{"formula": "HgZn3S4", "sg": "P3m1", "case": "(11-20) surface, 5.8 Å film", "xc": "HSE06@PBE", "E_vac − E_CBM [eV]": 3.58}
{"formula": "AgInTe2(11-20) surface", "sg": "No. 166", "case": "4.2 Å slab", "xc": "optB88-vdW", "E_vac − E_CBM [eV]": 3.68}
{"formula": "Sb4AsTe4Br", "case": "sheet", "xc": "PBEsol", "remark": "doubtful", "E_vac − E_CBM [eV]": 4.62}
{"formula": "wurtzite MgTe(11-20) surface", "sg": "No. 186", "case": "4.6 Å slab", "xc": "LDA", "E_vac − E_CBM [eV]": 3.23}
{"formula": "AlN", "case": "(11-20) film, about 11 Å thick, with Ga for the outermost Al", "xc": "PBEsol", "E_vac − E_CBM [eV]": 3.51}
{"formula": "CsCl", "case": "(110) film, about 14 Å thick", "xc": "PBE0+D3(BJ)-ATM", "E_vac − E_CBM [eV]": 0.47}
{"formula": "BiSbSe3", "sg": "No. 160", "case": "sheet, 3L", "xc": "r²SCAN+rVV10", "remark": "doubtful", "E_vac − E_CBM [eV]": 4.95}
{"formula": "BaSrHf2O6(100) surface", "sg": "No. 121", "case": "8.8 Å slab", "xc": "PBE", "E_vac − E_CBM [eV]": 2.28}
{"formula": "SnGeSi4(11-20) surface", "sg": "No. 156", "case": "d_slab = 6.1 Å, hydrogen termination", "xc": "LDA", "E_vac − E_CBM [eV]": 3.54}
{"formula": "2H delafossite GaCuO2(10-10) surface", "case": "10.5 Å slab", "xc": "HSE06+D3(BJ)", "E_vac − E_CBM [eV]": 3.92}
{"formula": "CdCaAsCl(11-20) surface", "sg": "No. 187", "case": "7.0 Å slab", "xc": "PBE", "E_vac − E_CBM [eV]": 2.83}
{"formula": "B-Ta2O5(001) surface", "case": "5.4 Å slab", "xc": "r²SCAN", "E_vac − E_CBM [eV]": 4.66, "measured": "Ta2O5 (phase not stated): electron affinity 3.3 eV"}
{"formula": "Ga3AlAs4", "sg": "P3m1", "case": "(11-20) surface, 4.1 Å film", "xc": "PBE0@PBE", "E_vac − E_CBM [eV]": 3.10}
{"formula": "CdO", "sg": "F-43m", "case": "(110) surface, 5.4 Å film", "xc": "r²SCAN", "E_vac − E_CBM [eV]": 4.63}
{"formula": "4H-SiC(10-10) surface", "sg": "No. 186", "case": "d_slab = 10.7 Å, hydrogen termination", "xc": "WC", "E_vac − E_CBM [eV]": 2.49}
{"formula": "1T-PtSSe", "case": "sheet, 3L", "xc": "optB88-vdW", "remark": "doubtful", "E_vac − E_CBM [eV]": 5.91}
{"formula": "NaNbCl6", "sg": "No. 14", "case": "sheet, 2L", "xc": "r²SCAN+D3(BJ)", "E_vac − E_CBM [eV]": 5.37}
{"formula": "wurtzite CdS(10-10) surface", "sg": "No. 186", "case": "10.7 Å slab", "xc": "PBE", "E_vac − E_CBM [eV]": 4.37, "measured": "CdS (P63mc): electron affinity 4.8 eV (single crystal, photoemission)"}
{"formula": "ThCl4(110) surface", "sg": "No. 141", "case": "14.9 Å slab", "xc": "r²SCAN", "E_vac − E_CBM [eV]": 4.46}
{"formula": "GaAlAsSb(11-20) surface", "sg": "No. 160", "case": "8.3 Å slab", "xc": "PBEsol", "E_vac − E_CBM [eV]": 4.17}
{"formula": "YAl3N4(100) surface", "sg": "No. 12", "case": "4.9 Å slab", "xc": "PBEsol", "E_vac − E_CBM [eV]": 3.50}
{"formula": "Ga4AlAs4Sb(010) surface", "sg": "No. 8", "case": "4.1 Å slab", "xc": "PBEsol", "E_vac − E_CBM [eV]": 3.74}
{"formula": "ScInAlN3(11-20) surface", "sg": "No. 156", "case": "9.4 Å slab", "xc": "PBE", "E_vac − E_CBM [eV]": 3.79}
{"formula": "GeAs", "case": "sheet", "xc": "PBEsol", "E_vac − E_CBM [eV]": 3.76}
{"formula": "GeAsSe", "sg": "No. 52", "case": "sheet, 3L", "xc": "HSE06", "E_vac − E_CBM [eV]": 3.74}
{"formula": "KMgSb", "sg": "P4/nmm", "case": "(100) surface, 4.8 Å film", "xc": "PBE", "E_vac − E_CBM [eV]": 2.02}
{"formula": "GaAl2SbAs2(11-20) surface", "sg": "No. 156", "case": "4.2 Å slab", "xc": "PBE", "E_vac − E_CBM [eV]": 3.68}
{"formula": "Ba2YNbO6", "sg": "Fm-3m", "case": "(110) surface, 11.9 Å film", "xc": "PBEsol", "E_vac − E_CBM [eV]": 2.68}
{"formula": "β-Ge3N4(0001) surface", "case": "4.6 Å slab", "xc": "revPBE+D3(BJ)", "E_vac − E_CBM [eV]": 5.35}
{"formula": "GaSe", "case": "sheet", "xc": "HSE06+D3(BJ)", "E_vac − E_CBM [eV]": 3.21}
{"formula": "ferroelectric NaNO2(110) surface", "case": "5.9 Å slab", "xc": "PBE", "E_vac − E_CBM [eV]": 3.02}
{"formula": "cubic K2SiF6(110) surface", "case": "8.6 Å slab", "xc": "PBE", "E_vac − E_CBM [eV]": 1.47}